With PET-OMat-S (machine-learned potential), we obtain for AlTi₃HfN₃ in No. 187 (+1% axial strain in the [112̄0] direction) a V/N of 12.1 Å3/atom.

Calculations on ordered Ge₀.₇₅Si₀.₂₅ in No. 156 with PBE yield a V/N of 22.9 Å3/atom.

Calculations on SnWS₄ in No. 187 with LDA yield a V/N of 18.8 Å3/atom.

Calculations on HgZnSSe in No. 156 (external pressure of 1.5 GPa) with PET-OMAD-S (machine-learned potential) yield a V/N of 23.2 Å3/atom.

Calculations on BaSrHf2O6 in P4/mmm (-1% uniaxial strain along [001]) with r²SCAN yield a V/N of 14.0 Å3/atom.

Calculations on Li2VNbO6 in R-3 with SevenNet-0 (machine-learned potential) yield a V/N of 10.3 Å3/atom.

Calculations on In2SeS in R3m with r2SCAN+D3(BJ) yield a V/N of 28.0 Å3/atom.

Calculations on AlNb₂C MAX phase in No. 194 (ε_biax = -2% in the (112̄0) plane) with PBEsol yield a V/N of 13.9 Å3/atom.

Calculations on InGaPAs in R3m with PBE yield a V/N of 25.1 Å3/atom.

Calculations on NiGeAs in No. 216 with LDA yield a V/N of 15.3 Å3/atom.

With EAM (force field), we obtain for Mo₂Fe in No. 164 (P3̄m1 configuration, 42% heteroatomic pairs) a V/N of 14.4 Å3/atom.

Calculations on Si₃C₅ in No. 215 (ε_biax = -2.25% in the (001) plane) with SevenNet-l3i5 (machine-learned potential) yield a V/N of 9.2 Å3/atom.

Calculations on Ge7Si in P3m1 with GFN1-xTB (tight binding) yield a V/N of 24.0 Å3/atom.

Calculations on La₄PbSrO₈ in No. 38 with MACE-MPA-0 (machine-learned potential) yield a V/N of 17.9 Å3/atom.

With PET-OMat-S+D3(BJ) (machine-learned potential), we obtain for ZnO (-0.75% axial strain in the [112̄0] direction) a V/N of 12.1 Å3/atom. Experiment gives unstrained ZnO (P63mc) a volume of 11.90 Å³/atom (293 K, diffraction).

With PBEsol, we obtain for Sn₂InLiO₆ in No. 25 a V/N of 13.8 Å3/atom.

With PET-OMat-S (machine-learned potential), we obtain for NiCd₃S₄ in No. 38 a V/N of 23.5 Å3/atom.

With PET-OMAD-S (machine-learned potential), we obtain for Co₇Sc₄Ge₆ in No. 229 (+0.8% axial strain in the [111] direction) a V/N of 13.7 Å3/atom.

With PET-OMat-S (machine-learned potential), we obtain for PbBaO₂S in No. 123 (external pressure of 4.5 GPa) a V/N of 19.5 Å3/atom.

Calculations on Al₂Ga₃InN₆ in No. 6 (+2% axial strain in the [010] direction) with r²SCAN yield a V/N of 11.8 Å3/atom.

With LDA, we obtain for ordered GaSe₀.₅S₀.₅ in No. 187 (ε_biax = -1.2% in the (0001) plane) a V/N of 21.8 Å3/atom.

Calculations on WMo3Se6Te2 in P3m1 (-2% uniaxial strain along [1-100]) with rev-vdW-DF2 yield a V/N of 21.4 Å3/atom.

With rev-vdW-DF2, we obtain for PbCuO₂ in No. 99 a V/N of 14.9 Å3/atom.

Calculations on Mg6AuAg in I4/mmm with EAM (force field) (remark: doubtful) yield a V/N of 20.8 Å3/atom.